With DFT-LDA, we obtain for an atomically thin sheet of WPI (P63mc) (layer count 1) a vacuum work function of 3.3 eV.
With GGA-PBE, we obtain for the (100) surface of ZrTiSi2 (Pmn21) (5.6 Å film) a vacuum work function of 3.9 eV.
Calculations on the (100) facet of calcium copper oxychloride (I4/mmm) (5.7 Å slab) with GGA-PBEsol yield a vacuum work function of 4.7 eV.
Calculations on the (010) facet of WMoC (Pna21) (9.1 Å slab) with r²SCAN yield a vacuum work function of 4.3 eV.
Calculations on the (110) facet of Fe3Ni2 (C2/m) (11.2 Å slab) with GGA-PBEsol yield a vacuum work function of 4.8 eV.
With GGA-PBE, we obtain for the (110) facet of molybdenum mononitride (I4/mmm) (8.0 Å slab) a vacuum work function of 3.7 eV. As measured, MoN (phase not stated) has a work function of 5.33 eV (capacitor top electrode material).
With r²SCAN, we obtain for an atomically thin sheet of tantalum diselenide a vacuum work function of 5.5 eV.
With GGA-PBE, we obtain for a thin (110)-oriented layer of sodium thallide (~8 Å thick, outermost Na replaced by Cd) a vacuum work function of 3.8 eV.
With GGA-PBEsol, we obtain for a (110) film of PtAgCuZn (about 9 Å thick (on the ordered crystal's own axes), with Au for the outermost Ag) a vacuum work function of 5.1 eV.
Calculations on the (110) facet of Li2AgCd (F-43m) (9.1 Å slab) with GGA-PBEsol yield a vacuum work function of 3.8 eV.
With GGA-PBE, we obtain for the (111) facet of fcc zirconium (7.7 Å slab) a vacuum work function of 4.3 eV. In experiments on Zr (P63/mmc), the work function is 4.05 eV (thermionic).
Calculations on the (10-10) facet of NaHg2 (P6/mmm) (17.9 Å slab) with GGA-PBE yield a vacuum work function of 3.8 eV.
With PBE+D3(BJ), we obtain for an atomically thin sheet of VSnSe4 (P2/m) (2 layers thick) a vacuum work function of 5.4 eV.
With GGA-PBEsol, we obtain for a thin (110)-oriented layer of ScAg (film thickness ~12 Å) a vacuum work function of 3.7 eV.
With GGA-PBE, we obtain for the (11-20) facet of niobium subcarbide (P-3m1) (4.7 Å slab) a vacuum work function of 3.4 eV.
Calculations on the (110) facet of B2 ruthenium aluminide (Pm-3m) (10.5 Å slab) with AM05 yield a vacuum work function of 4.6 eV.
Calculations on the (111) facet of NaTl-type LiZn (10.7 Å slab) with revPBE yield a vacuum work function of 2.3 eV.
With r²SCAN, we obtain for the (10-10) facet of HfZr2CN2 (P-3m1) (11.2 Å slab) a vacuum work function of 3.6 eV.
With GGA-PBEsol, we obtain for the (110) facet of half-Heusler NiMnSb (F-43m) (6.2 Å slab) a vacuum work function of 4.5 eV.
With optB88-vdW, we obtain for the (010) facet of GST-225 (Cm) (9.0 Å slab) a vacuum work function of 4.7 eV. In the lab, Ge2Sb2Te5 (metastable rock salt, Fm-3m) shows a work function of 5.1 eV (film, (111) face, laser photoemission).
Calculations on the (001) facet of pyrite-type gold diantimonide (6.8 Å slab) with revPBE yield a vacuum work function of 4.3 eV.
With GGA-PBEsol, we obtain for the (0001) facet of dhcp aluminum (7.1 Å slab) (remark: doubtful) a vacuum work function of 3.8 eV. When Al (phase not stated) is measured, the work function is 4.41 eV (one particular crystal face).
Calculations on the (010) facet of PtNiSi2 (Pmc21) (11.6 Å slab) with GGA-PBE yield a vacuum work function of 4.8 eV.
Calculations on the (001) facet of MoSi (P213) (7.3 Å slab) with DFT-LDA yield a vacuum work function of 4.6 eV.